Simulation summary

Q: What does HSE06+D3(BJ) give for the point defect Br(S) (site 1 of 3) in orpiment (As2S3) (1 in every 24 substituted) (remark: doubtful: it includes the strain energy of another functional's geometry)?
A: The ΔE_sub is 0.98 eV.

Q: What does AM05 give for tetragonal La2Sr(110) surface (I4/mmm, No. 139) (d_slab = 5.3 Å)?
A: The γ_surf is 0.78 J/m2.

Q: What does r2SCAN+D4 give for monoclinic CuGaS3Zn (Cm, No. 8)?
A: The conduction-band effective mass is 0.19 m₀.

Task: estimate the HSE06 result for rhombohedral HfN2Y (R-3m, No. 166).
Answer: D(E) averaged from about 0.2 eV below to about 0.2 eV above E_F 0.186 states/eV per atom and average Fermi velocity 10.29 10⁵ m/s

Q: What does GW (G₀W₀@PBEsol) give for tetragonal Br2Cl4Cs2Sn (I4/mmm, No. 139) (remark: doubtful)?
A: The calculated max. energy gap near E_F is 4.304 eV.

Task: estimate the PBEsol result for monoclinic AlGa2Li3O6 (C2/m, No. 12).
Answer: cell volume per atom 8.6 A^3/atom

Task: estimate the LDA result for the point defect S(Te) (q = 0) (next to 4 Cd) in monoclinic Cd5PbS3Te3 (Cm, No. 8) (36-atom supercell, elemental reference states) (remark: doubtful: it includes the strain energy of another functional's geometry).
Answer: defect formation energy -0.05 eV

Q: What does TM give for rock-salt ZrC (Fm-3m)?
A: The D(E) averaged from about 0.4 eV below to about 0.4 eV above E_F is 0.156 states/eV per atom.

Task: estimate the r²SCAN result for delafossite AgInO2 (R-3m, No. 166).
Answer: cell parameter a 3.290 Å, unit cell dimension c 18.96 Å, density 7.138 g/cm3, mean distance to the closest neighbouring atom 2.108 Å and minimum interatomic distance 2.082 Å
As measured, it has a = 3.276, c = 18.875 Å (3-layer polytype, powder X-ray diffraction).

Task: estimate the r²SCAN result for the (010) surface of SrAuSbSe3 (P21/m) (4.0 Å film) (remark: doubtful: it includes the strain energy of another functional's geometry).
Answer: γ_surf 0.31 J/m2

Q: What does r²SCAN give for the point defect V(Al) (q = 0) (site 1 of 5) in orthorhombic Al5As3GaP3 (Pmm2, No. 25) (24-atom supercell, elemental reference states) (remark: doubtful: it includes the strain energy of another functional's geometry)?
A: The defect formation energy is 4.54 eV.

Task: estimate the r2SCAN+rVV10 result for monoclinic HSSeV (Pm, No. 6) (remark: doubtful: it includes the strain energy of another functional's geometry).
Answer: VSe2H–VS2H mixing energy (R3m endmembers as reference) -0.791 meV atom⁻¹

Q: What does r2SCAN+rVV10 give for tetragonal Ni4Ta3(100) surface (I4/mmm, No. 139) (d_slab = 4.7 Å)?
A: The WF is 4.23 eV.

Q: What does PBEsol give for a neutral Ge vacancy (site 7 of 9) in Sn5Ge9Si2 (Cm) (48-atom cell)?
A: The D(E) averaged from about 0.4 eV below to about 0.4 eV above E_F is 0.200 states/eV per atom.

Task: estimate the rVV10 result for monoclinic MoS5SeTa2 (Cm, No. 8).
Answer: D(E) averaged from about 0.4 eV below to about 0.4 eV above E_F 0.608 states/eV per atom, G_VRH 30.44 GPa, Young's modulus E in the Hill approximation 76.68 GPa and Poisson's ratio (Hill) 0.260

Task: estimate the N12 result for the (110) surface of CuAu5Sn4 (I4) (5.9 Å film) (remark: doubtful: it includes the strain energy of another functional's geometry).
Answer: γ_surf 0.41 J/m2

Q: What does WC give for tetragonal SSn(100) surface (I4/m, No. 87) (d_slab = 11.1 Å)?
A: The electron affinity χ is 3.85 eV.
When SSn (orthorhombic (GeS-type, Pnma)) is measured, the electron affinity is 3.78 eV ((100) face, photoemission plus optical absorption).

Q: What does MN12-L give for ZrRu2Si2 (I4/mmm)?
A: The D(E) averaged from about 0.4 eV below to about 0.4 eV above E_F is 0.370 states/eV per atom.

Q: What does r²SCAN give for the point defect P(N) (site 5 of 5) in tetragonal C2Hf4N5Zr3 (I4mm, No. 107) (10% P doping)?
A: The cell parameter a is 3.287 Å, the unit cell dimension c is 32.41 Å, the mean dopant–neighbour distance over the 6 closest atoms is 2.378 Å and the change in cell volume per atom is 3.849 %.

Task: estimate the optB88-vdW result for monoclinic Al4As4GaInP2 (C2/m, No. 12).
Answer: D(E) averaged from about 0.4 eV below to about 0.4 eV above E_F 0.375 states/eV per atom

Q: What does r2SCAN+D3(BJ)-ATM give for orthorhombic Ag2GeS4Sb(110) surface (Pmn21, No. 31) (d_slab = 10.3 Å)?
A: The electron affinity χ is 3.46 eV.

Task: estimate the SevenNet-l3i5 (machine-learned potential) result for tetragonal AgPd2Sr2(100) surface (P4/mbm, No. 127) (d_slab = 18.5 Å).
Answer: γ_surf 0.48 J/m2

Q: What does HSE06 give for WPt3 (P63/mmc)?
A: The D(E) averaged from about 0.2 eV below to about 0.2 eV above E_F is 0.435 states/eV per atom.

Q: What does rev-vdW-DF2 give for the point defect Te(i) (q = 0) in monoclinic PtS2SnTe2 (Pm, No. 6) (24-atom supercell, elemental reference states) (remark: doubtful: it includes the strain energy of another functional's geometry)?
A: The defect formation energy is 2.38 eV.